Calculated properties

1. Bi4AsTe4Cl in C2/m, -2% biaxial strain in the (100) plane: PBE+D3(BJ) lattice constant a 20.14 Å, lattice constant b 4.206 Å, lattice constant c 7.306 Å, density 7.867 g/cm³, mean distance to the nearest neighbour 3.016 Å, shortest distance from As to its first shell of neighbours 3.005 Å
2. In2YAlN4 in Fmm2: PBEsol (remark: doubtful: it relaxed to a cell whose proportions differ from the given one's by over 8%) energy relative to the I-4 order -13.90 meV/atom
3. fcc Cu: PBEsol (remark: doubtful) bulk modulus 175 GPa; vs measured: bulk modulus = 138 GPa (293 K)
4. ordered SnS1.6Se0.4 in P-3m1, P-3m1 order with 10% unlike pairs: HSE06@PBE calculated smallest direct gap 1.910 eV
5. IrCu in Cmmm: PBEsol density of states within about 0.2 eV of the Fermi level 0.989 states/eV per atom, mean Fermi velocity 4.214 10⁵ m/s
6. Be4TeO7 in F-43m: PBEsol (remark: doubtful) hole mass (harmonic mean over directions) 1.450 m_e
7. Sr3Fe2O5 in Immm, -1% biaxial strain in the (001) plane: PBEsol volume 13.2 Å³/atom
8. Ba2ZrTe4 in I4/mmm, -2.4% biaxial strain in the (001) plane, other dimensions held: PET-OMat-S (machine-learned potential) energy relative to the unstrained cell 12.15 meV/atom, mean in-plane stress, positive in tension -2.198 GPa
9. W3ReS2Se6 in Pm, +1.5% biaxial strain in the (001) plane: r2SCAN+rVV10 density of states within about 0.4 eV of the Fermi level 0.210 states/eV per atom
10. Zn4S2SeTe in P3m1, +4.5% uniaxial strain along [0001]: PET-OMat-S (machine-learned potential) volume 23.9 Å³/atom
11. InGa5N6 in P3m1, +3% biaxial strain in the (0001) plane, other dimensions held: PBEsol hole mass (harmonic mean over directions) 0.454 m_e, energy relative to the unstrained cell 26.37 meV/atom, mean in-plane stress, positive in tension 11.06 GPa
12. GdPtHgMg in F-43m: PBE net magnetic moment 1.78 μB/atom
13. ε-TaN in P-62m: r2SCAN+rVV10 volume 11.4 Å³/atom; vs measured: volume = 11.34 Å³/atom (diffraction)
14. CuGaS2 in P3m1, +2% biaxial strain in the (0001) plane, other dimensions held: PBEsol (remark: doubtful) mean distance to the nearest neighbour 2.276 Å, shortest distance from S to its first shell of neighbours 2.244 Å
15. Ta5CrC6 in Cmmm: PBE net magnetic moment 0.16 μB/atom
16. Ge2SbScSe5, two-dimensional structure: PBE (remark: doubtful) ionization energy 4.78 eV
17. YErV2O8 in I-4, +3% biaxial strain in the (001) plane: MACE-MPA-0+D3(BJ) (machine-learned potential) energy relative to the unstrained cell 17.29 meV/atom, mean in-plane stress, positive in tension 7.377 GPa
18. CoGeO3 in C2/c, spins ferromagnetic: MS2 (remark: doubtful: it includes the strain energy of another functional's geometry) formation energy -1.45 eV/atom
19. ZrGeO4 in I-4m2, at 4 GPa: rigid-ion Morse (force field) (remark: doubtful: it relaxed to a cell whose proportions differ from the given one's by over 8%) volume 12.1 Å³/atom; vs measured: ZrGeO4 (I41/a) at ambient pressure: volume = 10.41 Å³/atom (diffraction)
20. WSSe, two-dimensional structure, +3% uniaxial strain in its plane, at right angles to a shortest lattice vector, other dimensions held: Stillinger-Weber (force field) lowest optical phonon at the zone centre (negative if imaginary) 124.6 cm⁻¹
21. SbVP2I2 in P-6m2: r2SCAN density of states within about 0.2 eV of the Fermi level 0.525 states/eV per atom
22. 1T-NbSe2: rVV10 density of states within about 0.2 eV of the Fermi level 0.643 states/eV per atom, mean Fermi velocity 4.313 10⁵ m/s
23. Sr2HfTiO6 in Fm-3m, +0.8% biaxial strain in the (001) plane: PET-MAD-S 1.6 (machine-learned potential) volume 13.0 Å³/atom
24. ScTaReZn in F-43m: MACE-MPA-0 (machine-learned potential) longitudinal speed of sound in a polycrystal 4.621 km/s, transverse speed of sound in a polycrystal 2.329 km/s, elastic Debye temperature 306.2 K